First-principles data

MgHg₂Se₃ [Cm] was studied in HSE06, where its theoretical band gap equals 0.84 eV.
The (010) surface of SrHN [Pnma] (3.9 Å film) was studied in GW (G0W0@r²SCAN), where its theoretical band gap equals 3.11 eV.
Within HISS, Cu3Ge [Pm-3m] is found to have a theoretical band gap of 0.00 eV.
Within PBEsol, the (001) face of Rh₂Pd₁₃ [P1̄] (7.6 Å film) is found to have a theoretical band gap of 0.00 eV.
The (101̄0) face of Rh₂NiZn₃ [P3̄m1] (3.6 Å film) was studied in HSE06, where its theoretical band gap equals 0.00 eV.
The (010) face of Co₅NiGa₆ [Cmmm] (6.0 Å film) was studied in WC, where its theoretical band gap equals 0.00 eV.
Within HSE06, the (010) face of Cd₄SSe₃ [C2/m] (5.9 Å film) is found to have a theoretical band gap of 0.00 eV.
Within HSE06, the (110) surface of HfTe2Cl2 [C2/m] (10.7 Å film) is found to have a theoretical band gap of 0.00 eV.
Within r2SCAN, K₄AuCuAsP [Cm] is found to have a theoretical band gap of 1.27 eV.
Within HSE12, the (100) face of SrPSe₃ [P2₁/c] (11.5 Å film) is found to have a theoretical band gap of 3.28 eV.
Within BEEF-vdW, the (11-20) surface of Ga2AlBAs4 [R3m] (9.6 Å film) is found to have a theoretical band gap of 0.77 eV.
The (010) face of CuGeSiP₃ [Cm] (3.7 Å film) was studied in HSE06, where its theoretical band gap equals 1.44 eV.
Within HSEsol, the (100) face of Ag₄Al₅ [P1̄] (8.1 Å film) is found to have a theoretical band gap of 0.00 eV.
A free-standing 2D crystal of AlB₂N₃ [P6₃/mcm] (2 layers) was studied in HSE06, where its theoretical band gap equals 4.68 eV.
A (101̄0) thin film of Hf₆Sb₂As (about 13 Å thick (on the ordered crystal's own axes), with Nb for the outermost Hf) was studied in HISS, where its theoretical band gap equals 0.00 eV.
Au₂GeSb [R3̄m] was studied in HISS, where its theoretical band gap equals 0.00 eV.
A (110) thin film of WIr₃Co₂ (about 8 Å thick (on the ordered crystal's own axes), with Ru for the outermost Co) was studied in HSE06, where its theoretical band gap equals 0.00 eV.
The (010) surface of CoNi2Se4 [C2/m] (3.6 Å film) was studied in r2SCAN, where its theoretical band gap equals 0.00 eV.
Within r²SCAN+D3(BJ)-ATM, the (010) face of CaYCu₂Ga₄ [Amm2] (10.6 Å film) is found to have a theoretical band gap of 0.00 eV.
The (110) face of PdAgZn₂ [Fm3̄m] (10.8 Å film) was studied in r²SCAN+D3(BJ), where its theoretical band gap equals 0.00 eV.
NiCu₅ [P3̄m1] was studied in HISS, where its theoretical band gap equals 0.00 eV.
Within rVV10, a sheet of TaTe2 [P-6m2] (4 layers) is found to have a theoretical band gap of 0.00 eV. In the lab, bulk TaTe2 (C2/m) shows a band gap of 0 eV (metallic, no gap).
The (010) face of SrCaGa₂ [Amm2] (8.2 Å film) was studied in HSE06, where its theoretical band gap equals 0.00 eV.
Sr₂BeP₂ [Cmc2₁] was studied in HSE06 (remark: doubtful), where its theoretical band gap equals 0.30 eV.